compound & space group & system & theory & result & experimental value \\
\hline
hexagonal C$_{2}$Hf$_{4}$InZn & P$\bar{6}$m2 & - & r²SCAN & DOS within ~0.2 eV of E$_{F}$ 0.460 states/eV per atom & - \\
trigonal Pd$_{2}$ScZn$_{2}$ & P$\bar{3}$m1 & - & DFT-LDA & DOS within ~0.2 eV of E$_{F}$ 0.495 states/eV per atom & - \\
orthorhombic AuGa$_{2}$InLa & Imm2 & - & r²SCAN & DOS within ~0.2 eV of E$_{F}$ 0.268 states/eV per atom; Drude plasma energy ħω_p averaged over directions 4.032 eV; direction-averaged ρλ 23.34 10⁻¹⁶ Ω m² & - \\
cubic AgMgPdY & F$\bar{4}$3m & - & GGA-PBEsol & DOS within ~0.2 eV of E$_{F}$ 0.628 states/eV per atom; mean carrier speed at the Fermi energy 6.062 10⁵ m/s; Hill-averaged shear modulus G$_{H}$ 20.70 GPa; aggregate Young's modulus Y (VRH) 57.50 GPa; elastic constant C$_{11}$ 113.5 GPa; elastic constant C$_{12}$ 72.42 GPa & - \\
monoclinic HfNb$_{5}$ & C2/m & under uniaxial strain of -1.5% in the [100] direction, other dimensions fixed & WC & DOS within ~0.2 eV of E$_{F}$ 1.483 states/eV per atom & - \\
Mg4LiAg2 & R-3m & on the lattice of Mg4PdAg2 & LDA (VWN) & DOS within ~0.2 eV of E$_{F}$ 0.368 states/eV per atom & - \\
trigonal Pt$_{2}$SSe$_{2}$Te & P3m1 & - & optB86b-vdW & DOS within ~0.2 eV of E$_{F}$ 0.249 states/eV per atom & - \\
cubic lanthanum ferrite & - & - & LDA (VWN) & DOS within ~0.2 eV of E$_{F}$ 0.516 states/eV per atom; spin polarisation of the electronic states near the Fermi level -58.53 %; largest local spin magnetic moment μ$_{spin}$ 2.491 μ_B & LaFeO3 (Pnma): ordered moment 3.77 μB (powder, for Fe, time-of-flight neutron diffraction) \\